First-principles data

Compound	Space group	System	Method	Remark	Result	expt.
GaInTe5	I-4	(100) face, 4.0-Å-thick slab	PBE	doubtful: it includes the strain energy of another functional's geometry	surface energy 0.17 J/m²	-
O3Y2	R-3c	-	MACE-MPA-0+D3(BJ) (machine-learned potential)	-	bulk modulus 138 GPa	O3Y2 (C-type cubic bixbyite, Ia-3): bulk modulus 147 GPa (powder, high-pressure XRD)
MoO5V	P4/n	isolated sheet, 1-layer-thick film	rVV10	-	cleavage energy 0.64 J/m²	-
hexagonal close-packed Ni	-	-	vdW-DF-C09	-	net magnetic moment 0.61 μB per atom	Ni (Fm-3m): saturation moment per atom 0.606 μB (at absolute zero)
HfZr2N3	I4/mmm	-	PBEsol	-	lattice constant a 3.206 Å; lattice constant c 13.60 Å	-
N2SiZn	P3m1	-	PET-MAD-S 1.6+D3(BJ) (machine-learned potential)	-	bulk modulus 191 GPa	-
Sn2SeTe	R-3m	As substituting for Se, 25% As	PBEsol	-	lattice constant a 4.290 Å; lattice constant c 21.06 Å; mean distance from the doped site to its 6 nearest neighbours 2.918 Å; change in volume per atom -2.172 %	-
fcc Ag	-	(110) face, 10.0-Å-thick slab	r²SCAN	-	work function 4.13 eV	work function 4.1 eV ((110) face, recommended value from a review of measurements)
HfTiCO	R3m	-	PBEsol	-	lattice constant a 3.130 Å; lattice constant c 15.43 Å	-
CrGeNb	P-62m	-	PBEsol	-	volume 14.3 Å³ per atom	-
O4TiW	I-4m2	(100) face, 5.8-Å-thick slab	r2SCAN+SOC	-	density of states within about 0.2 eV of the Fermi level 0.454 states/eV per atom	-
O2Zr	Pca21	-	PBE	-	lattice constant a 5.324 Å; lattice constant b 5.102 Å; lattice constant c 5.130 Å	a = 5.26, b = 5.068, c = 5.077 Å (diffraction, on the paper's own axes)
CrGeTe3	-	Te(Cr)^0 in a sheet, 30-atom supercell	PBEsol	-	work function 4.50 eV	-
Ba4O12Ti3Zr	Im-3m	-	rigid-ion Morse (force field)	doubtful: the cell and its end members may not have kept one structure	energy of mixing from BaTiO3 and BaZrO3 in the Pm-3m structure -3.559 meV/atom	-
zinc-blende Si0.5Ge0.5	-	-	PBE0	-	calculated widest gap near the Fermi level 2.026 eV; calculated gap between filled and empty levels 2.026 eV	Si0.5Ge0.5 (alloy, amorphous): optical gap 1.43 eV (film, hydrogenated a-Si,Ge:H, about 50 at.% Ge, magnetron sputtered, Tauc plot)
Ta2PbSiGe4	P-42m	-	PET-OMat-S (machine-learned potential)	-	bulk modulus 63 GPa	-
As4Ca4GaLi	Cm	Li(i)^0, 30-atom host supercell, chemical potentials taken from the elemental phases	PET-OMat-S (machine-learned potential)	-	formation energy -0.51 eV	-
HfSSe2Sn2Te3	-	isolated sheet	PET-OMat-S (machine-learned potential)	-	energy of mixing from HfSn2SSe5 and HfSn2STe5 as such sheets 27.65 meV/atom	-
HfO4V	-	(010)-cut slab, film thickness ca. 13 Å, Miller indices {110} in the underlying tetragonal lattice, Se substitution at the outermost O positions	HSE06	-	net magnetic moment 0.19 μB per atom	-
ordered Cd0.5Zn0.5Te	Cm	(010) face, 8.8-Å-thick slab	HSE06@PBE	-	ionization potential 5.70 eV	-
KO3Pd2	R-3m	Ba(K), site fraction 1/8	PBEsol	-	net spin moment of the cell 1 μB; largest spin moment on one atom 0.200 μB	-
Co3PdSi4	R3	Ga(Si) (next to 6 Co, 1 Pd and 6 Si), 6.25% Ga doping	PBEsol	-	lattice constant a 6.329 Å; lattice constant c 7.904 Å; mean distance from the doped site to its 13 nearest neighbours 2.625 Å; change in volume per atom 0.609 %	-
CaO6SrTi2	Fm-3m	-	SCAN	-	formation energy -3.51 eV per atom	-
Al3BiAsSb	P3m1	Pb substituting for Al (next to 1 As and 3 Sb), 1 in 12	r²SCAN	doubtful: the moment doesn't fit the electron count, so bands are partly filled on this k-mesh	net spin moment of the cell 0.554 μB; largest spin moment on one atom 0.056 μB	-
InTe	Fm-3m	(001) face, 9.4-Å-thick slab	PBE	-	work function 4.47 eV	-
Ge3PbSi2Sn6	C2	-	GFN1-xTB (tight binding)	-	volume 29.4 Å³ per atom	-
ordered Sn0.2Si0.3Ge0.5	Imm2	-	LAK	-	volume 25.2 Å³ per atom	-
Al2CO	Ima2	(010) face, 7.8-Å-thick slab	HSE06	-	ionization potential 4.80 eV	-
AsIn3P2	Imm2	-	PBE	-	lattice constant a 4.259 Å; lattice constant b 12.77 Å; lattice constant c 6.016 Å; density 4.885 g/cm³; mean distance to the nearest neighbour 2.590 Å; shortest distance between two atoms 2.577 Å	-
corundum-type Ga2O3	-	(0001) face, 9.0-Å-thick slab	LDA	-	ionization potential 7.24 eV	-
ordered Sn0.875Si0.125	P-43m	-	PBE	-	lattice constant a 6.509 Å	-
rock-salt ScN	Fm-3m	(001) surface, 6.8 Å film	PBE	-	electron affinity 3.31 eV	-